Calculated properties

With PBEsol, we obtain for Cs₃In₃As₂ [R3̄m] (fixed Cs₃In₃P₂ cell) (remark: doubtful: the average over energy may be far from the value at the Fermi level itself, and can even change the other way) a DOS near E_F (about ±0.2 eV) of 1.055 states/eV per atom.
With r²SCAN-L, we obtain for MnNi₆Mg [P6̄m2] a DOS near E_F (about ±0.2 eV) of 0.806 states/eV per atom, a spin polarization ratio near the Fermi energy of -49.70 % and a largest atomic spin magnetic moment of 3.444 μB.
With r²SCAN, we obtain for Mn₂Ni₂Au [P4/mbm] a DOS near E_F (about ±0.2 eV) of 0.515 states/eV per atom, a spin polarization ratio near the Fermi energy of -26.57 % and a largest atomic spin magnetic moment of 3.692 μB.
Calculations on Cu₂HgGeSe₃Te [Cm] with SCAN+rVV10 yield a DOS near E_F (about ±0.2 eV) of 0.055 states/eV per atom.
With LDA, we obtain for PdCuAu₆ [I4/mmm] a DOS near E_F (about ±0.2 eV) of 0.342 states/eV per atom.
Calculations on Y₃Ru₂Pb [P4/mmm] with LDA yield a DOS near E_F (about ±0.2 eV) of 0.583 states/eV per atom.
With TASK, we obtain for SbTe2 [C2/m] (on the lattice of AsTe2) a DOS near E_F (about ±0.2 eV) of 0.403 states/eV per atom.
Calculations on IrRhGe4 [P4/mmm] with PBEsol yield a DOS near E_F (about ±0.2 eV) of 0.418 states/eV per atom.
Calculations on HfPtSe₂Te₂ [P3m1] with rev-vdW-DF2 yield a DOS near E_F (about ±0.2 eV) of 0.195 states/eV per atom.
With HSE06, we obtain for UGe₂ (uranium digermanide) [Cmmm] (under biaxial strain of +4.5% in the (100) plane) a DOS near E_F (about ±0.2 eV) of 0.421 states/eV per atom, a spin polarization ratio near the Fermi energy of 10.00 % and a largest atomic spin magnetic moment of 1.825 μB. In experiments on unstrained UGe2 (orthorhombic, Cmmm), the ordered moment is 1.4 μB (for U, quoted from earlier experiment).
With HSE06, we obtain for NiAs-type aluminum arsenide (under biaxial strain of +2% in the (0001) plane, other dimensions fixed) a DOS near E_F (about ±0.2 eV) of 0.138 states/eV per atom, an elastic strain energy of 9.191 meV/atom and an average in-plane stress (σ_xx + σ_yy)/2 (tensile > 0) of 4.009 GPa.
With r²SCAN, we obtain for Ag (silver) [Im3̄m] a DOS near E_F (about ±0.2 eV) of 0.273 states/eV per atom, a Fermi-surface average of v_F of 14.35 10⁵ m/s, a C11 of 93.69 GPa, a C12 of 102.7 GPa and a C44 of 55.36 GPa.
With optB88-vdW, we obtain for InB4N2As3 [R3m] a DOS near E_F (about ±0.2 eV) of 0.128 states/eV per atom.
With WC, we obtain for Fe2PtNi5 [Cmmm] a DOS near E_F (about ±0.2 eV) of 0.729 states/eV per atom, a spin polarization ratio near the Fermi energy of -57.92 % and a largest atomic spin magnetic moment of 2.893 μB.
Calculations on Mn₄SiC₂As [P6̄m2] with PBEsol (remark: not the ground state) yield a DOS near E_F (about ±0.2 eV) of 0.651 states/eV per atom, a spin polarization ratio near the Fermi energy of -11.80 %, a largest atomic spin magnetic moment of 1.781 μB, a magnetocrystalline anisotropy energy (positive for an easy axis) of -0.006 meV/atom, a magnetocrystalline anisotropy energy per unit volume (positive values favor an easy axis) of -0.094 MJ/m³ and an orbital moment m_orb of the most strongly magnetic element of 0.002 μB.
With r²SCAN+D3(BJ)-ATM+SOC, we obtain for Ca₂IrRhZn₄ [Amm2] a DOS near E_F (about ±0.2 eV) of 0.400 states/eV per atom.
With r²SCAN+SOC, we obtain for Ag₃Pd₂Sn [C2] a DOS near E_F (about ±0.2 eV) of 0.326 states/eV per atom.
With PBEsol, we obtain for La₃B₂C₂N₂ [C2/m] (under biaxial strain of -1% in the (100) plane) a DOS near E_F (about ±0.2 eV) of 0.218 states/eV per atom, an elastic strain energy of 1.786 meV/atom and an average in-plane stress (σ_xx + σ_yy)/2 (tensile > 0) of -1.788 GPa.
Calculations on Ni₄In₃Sn₂Sb [P3m1] (under biaxial strain of -3.6% in the (0001) plane, other dimensions fixed) with WC yield a DOS near E_F (about ±0.2 eV) of 0.352 states/eV per atom.
With optB88-vdW, we obtain for Ca₂Au₂Ga₃Al [Cm] a DOS near E_F (about ±0.2 eV) of 0.306 states/eV per atom.
Calculations on Sn₂PSe₂ [R3̄m] (under uniaxial strain of +0.8% in the [112̄0] direction) with rev-vdW-DF2 yield a DOS near E_F (about ±0.2 eV) of 0.267 states/eV per atom, an elastic strain energy of 0.453 meV/atom and an applied uniaxial stress (σ > 0 for tension) of 0.686 GPa.
With r²SCAN, we obtain for Lu₂Pt₂In [P4/mbm] (remark: doubtful) a DOS near E_F (about ±0.2 eV) of 0.444 states/eV per atom.
Calculations on Sc₄ZrAg₅ [P4/mmm] with vdW-DF-cx yield a DOS near E_F (about ±0.2 eV) of 0.971 states/eV per atom.
Calculations on CaAgAs [P6̄m2] with SCAN+rVV10 yield a DOS near E_F (about ±0.2 eV) of 0.203 states/eV per atom and a Fermi-surface average of v_F of 4.288 10⁵ m/s.